Simulation summary

At the r²SCAN level, silver sulfite (P2_1/c) shows an energy of formation of -0.80 eV per atom. In experiments on it, the formation enthalpy is -491.02 kJ/mol. At the r2SCANh level, LiNbO2 (P63/mmc) (remark: without LO-TO splitting) shows a top optical phonon of 730 cm⁻¹. At the r²SCAN level, a ScFe2(331) slab (Fd-3m) shows a surface energy of 2.10 J/m². At the r²SCAN level, NbIr (Pmma) shows a net moment of 0.00 μB per atom. According to r2SCAN+rVV10, 2H-molybdenum disulfide has a lattice thermal conductivity along a at 300 K by the Boltzmann equation in r2SCAN of 99.57 W/(m K), a lattice thermal conductivity along b at 300 K by the Boltzmann equation in r2SCAN of 99.57 W/(m K), a lattice thermal conductivity along c at 300 K by the Boltzmann equation in r2SCAN of 4.33 W/(m K), a free path beyond which half of the heat is carried at 300 K by the Boltzmann equation in r2SCAN of 157.3 nm, a mean lattice thermal conductivity with one isotope of each element at 300 K by the Boltzmann equation in r2SCAN of 81.25 W/(m K) and a share of the heat-carrying phonons' scattering that is by four-phonon collisions at 300 K by the Boltzmann equation in r2SCAN of 2.1 %. Experimentally, it has a thermal conductivity of 50 W/(m K) (in the basal plane, bulk) and a thermal conductivity of 4 W/(m K) (along c, bulk). At the r²SCAN level, Cu3In2GaS6 (C2) shows a lattice thermal conductivity along a at 300 K by the Boltzmann equation in r2SCAN of 6.71 W/(m K), a lattice thermal conductivity along b at 300 K by the Boltzmann equation in r2SCAN of 7.12 W/(m K), a lattice thermal conductivity along c at 300 K by the Boltzmann equation in r2SCAN of 6.76 W/(m K), a free path beyond which half of the heat is carried at 300 K by the Boltzmann equation in r2SCAN of 182.6 nm, a mean lattice thermal conductivity with one isotope of each element at 300 K by the Boltzmann equation in r2SCAN of 6.87 W/(m K) and a share of the heat-carrying phonons' scattering that is by four-phonon collisions at 300 K by the Boltzmann equation in r2SCAN of 15.4 %. At the r²SCAN level, La3MnFeS7 (P6_3) shows a shear modulus of 29 GPa and a Young's modulus of 75 GPa. At the r²SCAN level, Na2Ba (P6/mmm) shows a volume of 48.9 Å³ per atom. As measured, Na2Ba (P63/mmc) has a volume of 47.33 Å³/atom (diffraction). According to r2SCAN+rVV10, a GaSbS3(010) slab (Cmc2_1) has a surface energy of 0.14 J/m². At the r2SCAN+rVV10 level, NdGaTe2 (P2_1/m) shows a lattice thermal conductivity along a at 300 K by the Boltzmann equation in r2SCAN of 1.24 W/(m K), a lattice thermal conductivity along b at 300 K by the Boltzmann equation in r2SCAN of 1.13 W/(m K), a lattice thermal conductivity along c at 300 K by the Boltzmann equation in r2SCAN of 1.30 W/(m K), a free path beyond which half of the heat is carried at 300 K by the Boltzmann equation in r2SCAN of 30.6 nm, a mean lattice thermal conductivity with one isotope of each element at 300 K by the Boltzmann equation in r2SCAN of 1.23 W/(m K) and a share of the heat-carrying phonons' scattering that is by four-phonon collisions at 300 K by the Boltzmann equation in r2SCAN of 21.2 %. According to HSE, Li2Ti4O9 (C2/m) has an energy of formation of -2.99 eV per atom. At the r2SCAN+rVV10 level, the (0001) surface of ZnAl2S4 (P-3m1) shows a surface energy of 0.12 J/m².